compound & symmetry & system & functional & remark & result & observed \\
\hline
Cu$_2$CdO$_3$ & #119 & - & PET-OMat-S (machine-learned potential) & without LO-TO splitting & highest zone-center phonon frequency 450 cm-1 & - \\
body-centered cubic Mo & - & - & PBEsol & - & bulk modulus 280 GPa & bulk modulus = 261.2 GPa \\
GaCuS$_2$ & #123 & - & PBEsol & - & elastic Debye temperature 411.8 K & GaCuS2 (I-42d): Debye temperature = 356 K (single crystal) \\
Gd$_2$MgGe$_2$ & #127 & +1.5% strain along the [001] axis, no transverse cell relaxation & PBE & - & mean distance to the nearest neighbour 2.808 Å; shortest distance from Ge to its first shell of neighbours 2.556 Å; longest distance from Ge to its first shell of neighbours 2.556 Å & - \\
SnTiSi2O8 & Pmmm & - & rigid-ion Morse (force field) & - & lowest optical phonon at the zone centre (negative if imaginary) -201.9 cm⁻¹ & - \\
Ag$_2$H$_2$OSe & #6 & [010]–[100] shear strain: +4.5% & LDA & doubtful: the gap is so narrow that the bands may be crossed or inverted & calculated smallest direct gap 0.186 eV & - \\
Ga$_7$P$_4$Sb$_3$ & #8 & biaxially strained by -0.75% in the (001) plane & PBE & - & longest distance from Sb to its first shell of neighbours 2.672 Å; strain normal to the (001) plane 0.507 % & - \\
TaSbO$_5$ & #6 & - & PBE & - & transverse speed of sound in a polycrystal 3.172 km/s; elastic Debye temperature 438.4 K & - \\
TaLuO$_4$ & #115 & - & RPBE & - & volume 12 Å³/atom & TaLuO4 (P2/c): volume = 11.92 Å³/atom (diffraction) \\
Bi$_3$Sb$_5$ & #8 & Cm-type order, 58% pairs of dissimilar atoms & r2SCAN & doubtful: it includes the strain energy of another functional's geometry & energy relative to the R3m order 5.182 meV/atom & - \\
calcite-type SrCO3 & R-3c & -3% uniaxial strain along [1-100] & PBEsol & doubtful & hole mass (harmonic mean over directions) 2.360 m_e & - \\
PbSc$_2$Te$_4$ & #62 & - & PBE & - & density 6.148 g/cm³; mean distance to the nearest neighbour 2.958 Å; lattice constant a 13.46 Å; lattice constant b 4.218 Å; lattice constant c 15.37 Å; mean distance from the Te site to its 3 nearest neighbours 2.946 Å & - \\
NaBiHfTiO6 & F-43m & - & MACE-MPA-0 (machine-learned potential) & without LO-TO splitting & highest zone-center phonon frequency 855 cm-1 & - \\
SnBa$_3$I$_8$ & #156 & - & rev-vdW-DF2 & - & volume 48 Å³/atom & - \\
ordered Sn$_{0.5}$Ge$_{0.25}$Si$_{0.25}$O$_2$ & #5 & - & PBEsol & - & volume 16 Å³/atom & - \\
TiS & #187 & uniaxial [0001] strain of +2% & r2SCAN & doubtful & density of states within about 0.2 eV of the Fermi level 0.155 states/eV per atom & - \\
Ta & #229 & - & WC & - & volume 18 Å³/atom & volume = 18.01 Å³/atom (diffraction) \\
PbB$_2$CGe & #46 & - & MACE-MPA-0 (machine-learned potential) & without LO-TO splitting & highest zone-center phonon frequency 970 cm-1 & - \\
TlGaSeTe & C2 & +1.12% shear strain between [100] and [010] & PBE & doubtful: the k-points may have missed a band edge, or a crossing of bands & calculated band gap 0.2 eV & - \\
MoCr$_2$N$_3$ & #164 & - & PBEsol & - & density 7.456 g/cm³; mean distance to the nearest neighbour 2.060 Å; lattice constant a 2.897 Å; lattice constant c 7.415 Å; mean distance from the Cr site to its 6 nearest neighbours 2.043 Å & - \\
Ti$_2$ThO$_6$ & #15 & +1% strain along the [010] axis, no transverse cell relaxation & r2SCAN & doubtful & hole mass (harmonic mean over directions) 2.353 m_e & - \\
VTaGe2Si2 & C2 & - & vdW-DF-cx & - & density of states within about 0.2 eV of the Fermi level 0.495 states/eV per atom & - \\
Ga$_2$InAs$_2$Sb & #44 & biaxially strained by -2% in the (001) plane & PET-OMat-S (machine-learned potential) & without LO-TO splitting & highest zone-center phonon frequency 247 cm-1 & - \\
MoW$_2$Ta$_2$ & #42 & uniaxial [001] strain of -1.6% & PBEsol & - & longest distance from Ta to its first shell of neighbours 3.273 Å; mean transverse strain 0.539 % & - \\
CdZnSeTe & Pmm2 & +2% biaxial strain in the (001) plane, other dimensions held & LDA & - & lowest optical phonon at the zone centre (negative if imaginary) 51.20 cm⁻¹ & - \\
BiSbSe3 & R3m & - & PBE+D3(BJ) & without LO-TO splitting & highest zone-center phonon frequency 194 cm-1 & - \\
PtSnSe$_4$ & - & nanosheet & PBEsol & - & ionization energy 5.4 eV & - \\
ordered CdSe$_{0.25}$Te$_{0.75}$ & #123 & - & PBEsol & - & bulk modulus 59 GPa & - \\
Ni2AlFe & P4/mmm & +3% uniaxial strain along [001], other dimensions held & PBE & - & density of states within about 0.2 eV of the Fermi level 0.781 states/eV per atom; mean Fermi velocity 3.175 10⁵ m/s; spin polarisation near the Fermi level -51.57 %; largest spin moment on one atom 2.809 μB; energy relative to the unstrained cell 6.010 meV/atom; uniaxial stress, positive in tension 5.450 GPa & - \\
Ti$_5$C$_2$N$_3$ & #12 & biaxially strained by +1.5% in the (001) plane & PBEsol & - & volume 10 Å³/atom & - \\
PtTiSi$_2$ & #47 & uniaxial [010] strain of -3.6% & PBEsol & - & density of states within about 0.4 eV of the Fermi level 0.542 states/eV per atom; energy relative to the unstrained cell 1.474 meV/atom; uniaxial stress, positive in tension -1.330 GPa & - \\
shandite In$_2$Co$_3$S$_2$ & - & [0001]–[11$\bar{2}$0] shear strain: +1.5% & BLYP & - & density of states within about 0.2 eV of the Fermi level 0.888 states/eV per atom; energy relative to the unstrained cell 0.415 meV/atom; shear stress 0.520 GPa & - \\